DFT results

According to GGA-PBEsol, LiCu2TaSe2S2 [P2] has a ΔEf of -0.73 eV atom⁻¹.
According to HSE, the (0 0 1) facet of Nb₂Ta₅ [No. 139] (11.5 Å film) has a computed band gap Eg of 0.00 eV.
At the optB88-vdW level, a (110)-oriented film of O₂Pb (about 9 Å thick, with S for the outermost O) shows an EA of 6.18 eV.
According to HSE06+D3(BJ), Bi substituting for Te (5-fold site) in β-TeI [C2/m] (1 in 12) has a computed widest gap in the density of states around EF of 0.745 eV, a computed gap between the highest occupied and lowest unoccupied levels of 0.745 eV, a cell spin magnetic moment of 1 μ_B and a maximum site-projected spin moment of 0.281 μ_B. Measurements on undoped TeI (β, C2/m) find a band gap of 0.78 eV (single crystal, thermal gap from conductivity, electrical conductivity vs temperature).
At the vdW-DF3-opt2 level, the (0 1 0) facet of Ba₆F₂NO₃ [No. 12] (11.7 Å film) shows a computed band gap Eg of 0.00 eV.
According to vdW-DF2, Al₂Mo₅Ti [No. 115] has a density of states N(E) averaged over approximately EF ± 0.4 eV of 0.678 states/eV per atom.
At the TM level, the (001) surface of V2MnPd6 [C2/m] (7.7 Å film) shows a net magnetic moment μ of 0.83 Bohr magnetons per atom.
At the r²SCAN+D3(BJ) level, GeSSe [No. 7] shows an average volume per atom of 26.1 Å^3/atom.
At the r²SCAN+D3(BJ) level, Sb4AsPTeS3 [Cm] shows a directionally averaged hole effective mass (harmonic mean) of 0.207 m0 and a ΔE_mix vs. Cm Sb₄As₂TeS₃ and Cm Sb₄P₂TeS₃ of 5.750 meV/atom.
At the r²SCAN+SOC level, an Ag-for-Ir substitution in IrSiY₂ [No. 5] (1 in 7) shows a density of states N(E) averaged over approximately EF ± 0.4 eV of 0.706 states/eV per atom.
At the PBEsol+DMFT level, Cd substituting for Fe in fcc Fe [Fm-3m] (1 in 27) shows a largest long-lived d-shell local moment in the paramagnetic state of 1.767 μ_B and an instantaneous d-shell moment (maximum over sites) of 2.406 μ_B.
According to HISS, a vanadium-for-Al substitution in chalcopyrite AgAlTe₂ (1 in 8) has a computed widest gap in the density of states around EF of 1.925 eV, a computed gap between the highest occupied and lowest unoccupied levels of 1.925 eV, a cell spin magnetic moment of 2 μ_B and a maximum site-projected spin moment of 2.128 μ_B. In the lab, undoped AgAlTe2 (chalcopyrite, I-42d) shows a band gap of 2.35 eV.
According to r²SCAN, Ni₄Ti₃Zn [No. 12] has an average volume per atom of 12.9 Å^3/atom.
At the BEEF-vdW level, Li2Al2SeS3 [C2] shows a ΔE_mix vs. I4̄2d LiAlS₂ and I4̄2d LiAlSe₂ of 4.834 meV/atom.
According to DFT-LDA, a neutral Se-on-Sn antisite in Pb2SnSeTe2 [P3m1] (24-atom cell, from the pure elements) (remark: doubtful: it includes the strain energy of another functional's geometry) has a formation energy of 2.05 eV.
At the HSE level, the (100) surface of La3Co [Pnma] (3.5 Å film) shows a work function Φ of 2.56 eV.
According to r²SCAN+SOC, an As-for-P substitution in BaPPd₂Sb [No. 69] (1 in 6) has a density of states N(E) averaged over approximately EF ± 0.4 eV of 0.401 states/eV per atom.
At the GGA-PBEsol level, Cd₂S₄SeZn₃ [No. 1] shows a ΔEf of -0.72 eV atom⁻¹.
According to HSE, AlGaIn₃Sb₅ [No. 44] has a computed band gap Eg of 0.61 eV.
According to r²SCAN+SOC, a neutral Te vacancy (6-fold site) in Ca6LaTe8 [I4/mmm] (30-atom cell, from the pure elements) (remark: doubtful: it includes the strain energy of another functional's geometry) has a formation energy of 2.00 eV.
According to TM, CrIr₂ [No. 189] has a density of states N(E) averaged over approximately EF ± 0.2 eV of 0.950 states/eV per atom.
According to DD-r²SCANH, a Si-for-Mg substitution (site 2 of 2) in beta-MgMoO₄ (1 in 4) has a computed widest gap in the density of states around EF of 2.285 eV, a computed gap between the highest occupied and lowest unoccupied levels of 1.887 eV, a cell spin magnetic moment of 0.000 μ_B and a maximum site-projected spin moment of 0.745 μ_B. In experiments on undoped MgMoO4 (C2/m), the band gap is 4.97 eV (single crystal, optical absorption edge).
At the MACE-MPA-0 (machine-learned potential) level, a Li-for-Mg substitution in LaMg₂Pt [No. 63] (1 in 12) shows a substitution energy E_sub of 0.28 eV.
At the DFT-LDA level, the (110) surface of HfSnS3Se [Imm2] (15.6 Å film) shows an IP of 6.03 eV.
According to HISS, the (1 1 0) facet of AgCa₄CuN₂ [No. 38] (4.3 Å film) has a computed band gap Eg of 0.00 eV.
According to r²SCAN, the (112̄0) facet of BaCuIrRh [No. 160] (6.5 Å film) (remark: doubtful) has a surface energy of 1.42 J m⁻².
According to r²SCAN+rVV10, the (1 0 1) facet of Co₂Sb₂Sr [No. 139] (8.0 Å film) has a work function Φ of 4.75 eV.
According to GGA-PBEsol, the (112̄0) facet of AlAs₂Ga₄P₃ [No. 160] (5.9 Å film) has a surface energy of 0.86 J m⁻².
According to GGA-PBEsol, AgGaTe₂ [No. 122] has a crystallographic density Dx of 6.024 g cm⁻³, a ⟨dNN⟩ of 2.663 angstrom, a unit-cell parameter a of 6.270 angstrom, a lattice constant c of 12.14 angstrom and an average bond length from Ga to its 4 closest atoms of 2.638 angstrom. Experiment gives it a density of 6.05 g/cm³ (chalcopyrite, X-ray) and a = 6.301, c = 11.96 Å (chalcopyrite, 298 K).
According to HSE, the (110) surface of Ti2TaMn [P4/mmm] (4.2 Å film) has a density of states N(E) averaged over approximately EF ± 0.2 eV of 0.665 states/eV per atom.
According to PET-MAD-S 1.6 (machine-learned potential), a Li-for-Pd substitution in Ba₈CuPd₃ [No. 166] (1 in 6) has a substitution energy E_sub of 1.95 eV.
At the r²SCAN level, the (11-20) surface of NbW4Mo [P3m1] (6.7 Å film) shows a work function Φ of 4.78 eV.